First-principles data

## tetragonal MoNbO4 (I41md)
r²SCAN+U results
magnetic moment: 0.00 μB/atom

## trigonal Co2Ga3 (P-3m1)
DFT (r2SCAN) results
ΔHf: -0.16 eV per atom

## orthorhombic CoMnSi4 (Cmce)
DFT (r2SCAN) results
G: 137 GPa
Young's modulus of elasticity: 331 GPa

## monoclinic Cd2HgSb4Zn (Pc)
DFT (r2SCAN) results
magnetic moment: 0.00 μB/atom

## monoclinic Ca3HfO9Si2 (P21/c)
hybrid DFT (HSE06) results
calculated smallest direct band-gap energy Eg,dir: 6.61 eV

## Be5Si2N6 (P21212)
r²SCAN with the gap of HSE06, with independent particles results
largest principal refractive index in the long-wavelength limit: 2.04
Wemple–DiDomenico oscillator energy: 11.5 eV

## tetragonal zirconium orthogermanate (I41/amd)
r²SCAN, at 300 K with vibrations results
V(300 K) from r2SCAN with phonon contributions: 11.86 Å^3/atom
experiment: ZrGeO4 (I41/a): volume = 10.41 Å³/atom (diffraction)

## NaTlS (Pnma), (011) surface
DFT-PBEsol results
surface energy: 0.25 J m-2

## orthorhombic CoSnY (Pnma), double counting: fixed, bands: r2scan, kelvin: 600
r²SCAN+DMFT at 600 K with a fixed double counting results
sensitivity of the electrical resistivity to a factor-of-ten decrease in the assumed scattering rate: 74 %

## tetragonal Be2GaLiTe4 (I-42m)
DFT (r2SCAN) results
average volume per atom: 25.8 Å^3/atom

## trigonal BiCoO9Sr2Ti2 (P-3m1)
hybrid DFT (HSE06) results
calculated band gap Eg: 3.65 eV

## TaCu3Po4 (Fmm2)
r²SCAN's bands fitted to HSE06's (with spin-orbit coupling) results
electronic band gap used (HSE06 hybrid functional, spin-orbit effects included): 0.99 eV

## monoclinic Bi2Ca3Te6 (P2/m)
r²SCAN+rVV10 results
average volume per atom: 34.5 Å^3/atom

## Al4Si4C7 (P-3m1)
hybrid DFT (HSE06) results
calculated smallest direct band-gap energy Eg,dir: 2.54 eV
density: 3.12 g/cm^3
energy relative to the most stable decomposition products: 85 meV atom⁻¹

## triclinic B5ThY (P-1), NM calculation
DFT (r2SCAN) results
average volume per atom: 13.2 Å^3/atom

## hexagonal CuLaO2 (P63/mmc), temperature: 300
hybrid DFT (HSE06) results
largest principal value of the lattice thermal conductivity tensor at room temperature (HSE06, phonon BTE): 19.45 W/(m K)
average lattice thermal conductivity without isotope scattering at room temperature from the Boltzmann transport equation using HSE06: 15.59 W/(m K)
Γ_4ph/Γ_total of heat-carrying modes (300 K, BTE, HSE06): 9.1 %
phonon mean free path at which the normalized cumulative κL reaches 0.5 (BTE with HSE06, T = 300 K): 130.2 nm
aa component of the lattice thermal conductivity tensor at room temperature (phonon Boltzmann equation, DFT-HSE06): 13.55 W/(m K)
lattice thermal conductivity along the b axis at room temperature from the Boltzmann transport equation with HSE06: 13.55 W/(m K)